{"formula": "Mg2Si", "sg": "#225", "xc": "PBE", "volume per atom [A^3/atom]": 21.6, "measured": "volume = 21.22 Å³/atom (diffraction)"}
{"formula": "LaPtGe", "sg": "I41md", "xc": "PBE", "density of states within about 0.4 eV of the Fermi energy [states/eV per atom]": 0.666}
{"formula": "TiAl", "sg": "#187", "case": "superlattice with a 1 + 1 repeat", "xc": "AM05", "remark": "doubtful: the average over energy may be far from the value at the Fermi level itself, and can even change the other way", "density of states within about 0.4 eV of the Fermi energy [states/eV per atom]": 1.059}
{"formula": "ZrNbSi2", "sg": "#71", "xc": "PET-MAD-S 1.6 (machine-learned potential)", "frequency of the highest optical mode at Γ in the computed cell [cm^-1]": 359.4}
{"formula": "Sb2SeTe2", "case": "2D slab, two monolayers stacked with a 180° twist, selenium above tellurium", "xc": "r²SCAN+D3(BJ)", "remark": "doubtful", "electron affinity [eV]": 4.02}
{"formula": "SrPdPt", "sg": "#74", "case": "superlattice with a 1 + 1 repeat", "xc": "r²SCAN", "average distance d_avg from Pd to the 6 nearest atoms [angstrom]": 2.779}
{"formula": "Na2Mg2SbAs", "sg": "Pmma", "case": "1 + 1 superlattice", "xc": "PBEsol", "formation energy per atom [eV per atom]": -0.56}
{"formula": "SnTe2", "case": "sheet, two layers, turned 180°, Te over Te", "xc": "RPBE+D3", "work function φ [eV]": 5.04}
{"formula": "Co3Pd", "sg": "#44", "xc": "PBEsol", "total magnetic moment per atom [μB/atom]": 1.37}
{"formula": "Na4SiGeO6", "sg": "#8", "case": "superlattice with a 1 + 1 repeat", "xc": "PBE+D3", "formation energy per atom [eV per atom]": -2.17}
{"formula": "SbNbCS", "sg": "#44", "xc": "LDA", "density of states within about 0.4 eV of the Fermi energy [states/eV per atom]": 0.341}
{"formula": "BaCaAl4Pb2Si2", "sg": "#156", "case": "superlattice with a 1 + 1 repeat", "xc": "MACE-MPA-0 (machine-learned potential)", "formation energy per atom [eV per atom]": -0.16}
{"formula": "ω-WB2", "xc": "PBEsol", "lattice constant a [angstrom]": 3.005, "lattice constant c [angstrom]": 13.95, "volumetric mass density [g cm⁻³]": 12.52, "avg. NN distance rNN [angstrom]": 1.935, "average distance d_avg from W to the 10 nearest atoms [angstrom]": 2.337, "measured": "a = 2.984, c = 13.886 Å (polycrystal, powder XRD); WB2 (hexagonal): density = 12.75 g/cm³"}
{"formula": "VSSe", "case": "sheet, two layers, turned 180°, Se over Se", "xc": "PBE+D3(BJ)", "total magnetic moment per atom [μB/atom]": 0.16}
{"formula": "SnSe2", "case": "2D slab, two stacked monolayers, same orientation, selenium above deeper-lying selenium", "xc": "r²SCAN", "calculated bandgap [eV]": 1.03}
{"formula": "Ti2MoWC2", "sg": "#156", "case": "superlattice with a 2 + 2 repeat", "xc": "MACE-MPA-0 (machine-learned potential)", "volume per atom [A^3/atom]": 12.4}
{"formula": "CoTe2", "sg": "P-3m1", "xc": "AM05", "formation energy per atom [eV per atom]": -0.10, "measured": "CoTe2 (Pnnm): formation enthalpy = -19.5 kcal/mol (measured at 603-723 K, corrected to 298 K with estimated heat capacity change, emf cell)"}
{"formula": "ZrTiSi2", "sg": "#11", "xc": "PBE", "density of states within about 0.4 eV of the Fermi energy [states/eV per atom]": 0.387}
{"formula": "AlGaNAs", "sg": "P3m1", "xc": "WC", "density of states within about 0.4 eV of the Fermi energy [states/eV per atom]": 0.110}
{"formula": "Zr2TaNbC2N2", "sg": "#7", "case": "superlattice with a 2 + 2 repeat", "xc": "PET-OMat-S (machine-learned potential)", "volume per atom [A^3/atom]": 11.8}
{"formula": "SnO2", "case": "2D slab, 180°-twisted bilayer, O-on-O stacking", "xc": "PBEsol", "ionisation energy [eV]": 8.31}
{"formula": "zinc-blende AlP", "sg": "#216", "xc": "PBEsol", "volume per atom [A^3/atom]": 20.5}
{"formula": "InGaSeTe", "case": "2D slab, parallel-stacked bilayer with Se in the hollow position", "xc": "PBE+D3(BJ)", "lattice constant a [angstrom]": 4.050, "avg. NN distance rNN [angstrom]": 2.643, "thickness excluding van der Waals radii [angstrom]": 13.50, "vertical separation of the two layer centers [angstrom]": 8.309}
{"formula": "Al2Ga2PAs2Sb", "sg": "#38", "case": "superlattice with a 1 + 1 repeat", "xc": "PBE", "polycrystalline transverse sound velocity [km s⁻¹]": 3.006, "elastic Debye temperature θD [K]": 342.0}
{"formula": "chalcopyrite ZnGeP2", "sg": "I-42d", "xc": "r²SCAN", "lattice constant a [angstrom]": 5.447, "lattice constant c [angstrom]": 10.73, "volumetric mass density [g cm⁻³]": 4.172, "avg. NN distance rNN [angstrom]": 2.340, "average distance d_avg from P to the 4 nearest atoms [angstrom]": 2.347, "measured": "a = 5.466 Å, density = 4.04 g/cm³ (chalcopyrite, 298 K)"}
{"formula": "GaAlSb2", "sg": "#156", "xc": "revPBE+D3(BJ)", "calculated bandgap [eV]": 0.36}
{"formula": "Zn2SeS", "sg": "Pmn21", "xc": "optB88-vdW", "electron effective mass m* [m_e]": 0.12}
{"formula": "LaCeBr6", "sg": "#174", "xc": "MACE-MPA-0 (machine-learned potential)", "Hill shear modulus [GPa]": 14.04, "Young's modulus (Voigt–Reuss–Hill average) [GPa]": 35.14, "elastic tensor component C11 [GPa]": 33.31, "elastic tensor component C12 [GPa]": 9.48, "elastic tensor component C13 [GPa]": 24.05, "elastic tensor component C33 [GPa]": 52.85}
{"formula": "CoPdNi2Ge2Si2", "sg": "#25", "case": "superlattice with a 2 + 2 repeat", "xc": "r²SCAN", "volume per atom [A^3/atom]": 12.8}
{"formula": "NbWSe2S2", "sg": "#156", "case": "superlattice with a 4 + 4 repeat", "xc": "PBE+D3(BJ)", "volumetric mass density [g cm⁻³]": 7.212, "avg. NN distance rNN [angstrom]": 2.499, "lattice constant a [angstrom]": 3.281, "lattice constant c [angstrom]": 24.64, "average distance d_avg from S to the 3 nearest atoms [angstrom]": 2.448, "average distance d_avg from Se to the 3 nearest atoms [angstrom]": 2.550}
{"formula": "MnFeCo6", "sg": "#25", "case": "superlattice with a 1 + 1 repeat", "xc": "optB86b-vdW", "remark": "doubtful", "density of states within about 0.4 eV of the Fermi energy [states/eV per atom]": 1.357, "spin polarisation of the electronic states near the Fermi level [%]": -20.31, "highest spin magnetic moment among all atomic sites [Bohr magnetons]": 2.343}
{"formula": "ScInGa2O6", "sg": "P-3m1", "case": "1 + 1 superlattice", "xc": "PBEsol", "reciprocal of the direction-averaged inverse hole effective mass [m_e]": 2.254}